Simulation summary

Q: What does r2SCAN+D3(BJ) give for HfPtSe3Te [P3m1] (biaxial ε∥ = +1.5%, (0001) plane) (remark: doubtful: the gap is so narrow that the bands may be crossed or inverted)?
A: The calculated min. direct gap is 0.758 eV.

Task: estimate the evGW0@r2SCAN result for Th3P4-type Ti3N4.
Answer: calculated min. direct gap 0.889 eV

Q: What does TASK give for AlPOS3 [P1]?
A: The calculated min. direct gap is 4.220 eV.

Q: What does HSEsol give for the barium strontium bismuth fluoride BaSrBiF [P4/nmm]?
A: The calculated min. direct gap is 1.303 eV.

Q: What does HISS+SOC give for orthorhombic perovskite YInO3 (pressure: 1.5 GPa)?
A: The calculated min. direct gap is 5.414 eV.

Task: estimate the DD-RSH-CAM result for Y5InN6 [P2/m] (+1.6% biaxial strain in the (010) plane).
Answer: calculated min. direct gap 1.732 eV

Q: What does DFT-HSE06 give for Sr2LuAsO6 [C2/m]?
A: The calculated min. direct gap is 5.577 eV.

Task: estimate the DFT-HSE06 result for NaCu3TiS4 [P-43m].
Answer: calculated min. direct gap 3.195 eV

Task: estimate the DFT-HSE06 result for the scandium indium aluminum nitride ScInAl2N4 [P-4m2] (biaxial ε∥ = +2.4%, (100) plane).
Answer: calculated min. direct gap 2.793 eV

Q: What does HSE12 give for In2GaAl2Sb5 [R3m] (at 2 GPa)?
A: The calculated min. direct gap is 0.943 eV.

Q: What does DFT-PBEsol give for Ca2InSbO6 [C2/m] (+1.6% biaxial strain in the (100) plane, other dimensions held)?
A: The calculated min. direct gap is 2.184 eV.
Measurements on unstrained Ca2InSbO6 (P21/c) find a band gap of 4.5 eV (powder, diffuse reflectance).

Task: estimate the DFT-HSE06 result for the lutetium gallium aluminum nitride Lu3GaAlN5 [I4mm].
Answer: calculated min. direct gap 1.197 eV and reciprocal of the direction-averaged inverse hole effective mass 0.327 m_0

Task: estimate the DD-r2SCANH result for the magnesium mercury zinc telluride Mg2HgZn2Te5 [R3m] (strained +4.5% in shear between [0001] and [11-20]).
Answer: calculated min. direct gap 1.729 eV

Q: What does DFT-HSE06 give for AlBN2 [Pm] (biaxial ε∥ = +0.75%, (100) plane)?
A: The calculated min. direct gap is 4.504 eV.

Task: estimate the HSE06+D3(BJ) result for the zinc indium oxide ZnIn2O4 [R3m].
Answer: calculated min. direct gap 2.191 eV

Q: What does DFT-HSE06 give for ZrSi3C4 [P-4m2]?
A: The calculated min. direct gap is 1.742 eV.